DFT results

## NpCl4 (neptunium tetrachloride) [No. 141]
PBEsol results
largest on-site spin moment: 2.927 μ_B

## Na3Mn2BiO6 [C2/m]
PBEsol+U results
largest on-site spin moment: 3.699 μ_B

## NdPd2Sn2 [No. 139], -3% [100] uniaxial strain
HLE17 results
largest on-site spin moment: 3.486 μ_B

## Sr2MnO3 [No. 15], (001) in-plane biaxial strain of +2%, no out-of-plane cell relaxation
PBEsol results
remark: not the ground state
largest on-site spin moment: 4.128 μ_B
energy relative to the unstrained structure: 6.749 meV per atom
mean biaxial stress (tension positive): 3.639 GPa

## H4MnO2Cl2 [C2/m], +3% uniaxial strain along [001], other dimensions held
HSE06 results
remark: not the ground state
largest on-site spin moment: 4.599 μ_B

## Ba2CoWO6 [Fm-3m]
HSE06 results
largest on-site spin moment: 2.719 μ_B
measured: ordered moment = 2 μB (cubic double perovskite, rock-salt ordered, powder, for Co, 2 K, neutron diffraction)

## cubic BaVO3
SCAN results
remark: doubtful
largest on-site spin moment: 1.056 μ_B

## spinel nickel germanate, +1.5% [110] uniaxial strain
PBEsol+U results
largest on-site spin moment: 1.731 μ_B
measured: unstrained Ni2GeO4 (cubic, Fd-3m): ordered moment = 2.2 μB (for Ni, 4.2 K)

## Cs2CrF5 [No. 123], constrained to the Cs2MoF5 lattice
r2SCAN results
largest on-site spin moment: 2.840 μ_B

## Re3S3SeTe2 [No. 8]
sX-LDA results
remark: doubtful
largest on-site spin moment: 1.292 μ_B

## RbFeF6 [No. 166], 120° spin-spiral state
PBEsol results
largest on-site spin moment: 2.296 μ_B
relative energy ΔE (FM start = 0): -3.370 meV per Fe atom

## Sr2LaMn2O7 [No. 107], ↑↓↑↓ spin stacking of (110) planes
HSE06 results
largest on-site spin moment: 3.509 μ_B
measured: Sr2LaMn2O7 (bilayer Ruddlesden-Popper, tetragonal, type-A AFM, I4/mmm): ordered moment = 2.63 μB (for Mn, 20 K, single crystal neutron diffraction)

## Ba2SrIrO6 [No. 225]
r2SCAN results
largest on-site spin moment: 1.653 μ_B

## MnS6F2 [No. 12], ↑↓↑↓ spin stacking of (110) planes
PBEsol+U+SOC results
largest on-site spin moment: 4.639 μ_B
maximum magnitude of the site-projected orbital moment: 0.001 μ_B

## MnTiF6 (manganese hexafluorotitanate) [No. 2], (010)-plane biaxial strain: -2%
PBEsol results
largest on-site spin moment: 4.260 μ_B
energy relative to the unstrained structure: 1.591 meV per atom
mean biaxial stress (tension positive): -0.930 GPa

## SrFeCr2O8 [No. 164], -1% [11-20] uniaxial strain
HSE12s results
largest on-site spin moment: 4.254 μ_B

## MnSnS4 [No. 10], FM state
HSE06 results
largest on-site spin moment: 3.556 μ_B

## LiFeC2O6 [R-3]
r2SCAN results
remark: not the ground state
largest on-site spin moment: 4.108 μ_B

## BaLaFeSnO6 [No. 7], constrained to the SrLaFeSnO6 lattice
r2SCAN+rVV10 results
largest on-site spin moment: 4.028 μ_B

## K2BaMnV2O8 [No. 164], (11-20)-plane biaxial strain: +2%
PBEsol+U results
largest on-site spin moment: 4.594 μ_B

## NiO (nickel oxide) [No. 139], ↑↑↓ spin order
rev-vdW-DF2 results
largest on-site spin moment: 1.399 μ_B
total energy relative to the ferromagnetically initialised calculation: -170.3 meV per Ni atom
measured: NiO (rock salt, Fm-3m): ordered moment = 2 μB (for Ni)

## RuF2I2 [No. 65]
LDA results
largest on-site spin moment: 1.151 μ_B

## CaCoOS [No. 36]
PBEsol results
largest on-site spin moment: 1.889 μ_B
measured: CaCoOS (P63mc): ordered moment = 2.72 μB (for Co, 8 K, neutron powder diffraction)

## Cu2NiMoO6 [No. 146]
r2SCAN results
largest on-site spin moment: 1.629 μ_B

## La2Fe2O3S2 [No. 139], +2.4% [110] uniaxial strain
PBEsol results
largest on-site spin moment: 3.102 μ_B
energy relative to the unstrained structure: 4.210 meV per atom
measured: unstrained La2Fe2O3S2 (anti-Sr2MnO2Mn2Sb2 type, tetragonal, I4/mmm): ordered moment = 3.3 μB (for Fe, 1.8 K, neutron powder diffraction)

## LaNiO6Br [No. 149], 120° spin-spiral state
revPBE0 results
largest on-site spin moment: 1.687 μ_B

## VI3 (vanadium triiodide), two-dimensional crystal
PBEsol results
largest on-site spin moment: 1.934 μ_B

## NiWO4 [P2/c], spins parallel
PBEsol results
largest on-site spin moment: 1.499 μ_B
measured: NiWO4 (P2/c): ordered moment = 2.25 μB (for Ni, by neutron diffraction, on a single crystal)

## AuCu3-type PuAl3, (001) in-plane biaxial strain of +4.5%, no out-of-plane cell relaxation
LDA results
remark: doubtful: the result may have an error that comes from the set-up or the analysis
largest on-site spin moment: 4.859 μ_B

## Rb2NaSmCl6 [Fm-3m], on the lattice of Cs2NaSmCl6
PBEsol+SOC results
largest on-site spin moment: 4.975 μ_B
maximum magnitude of the site-projected orbital moment: 2.430 μ_B

## KPuCO5 [No. 194]
HISS results
largest on-site spin moment: 2.440 μ_B

## CoGa2S4 (cobalt thiogallate) [No. 82], ↑↑↓ spin order
PBEsol+SOC results
largest on-site spin moment: 2.103 μ_B
maximum magnitude of the site-projected orbital moment: 0.144 μ_B
energy relative to the state initialized with parallel spins: -9.872 meV per Co atom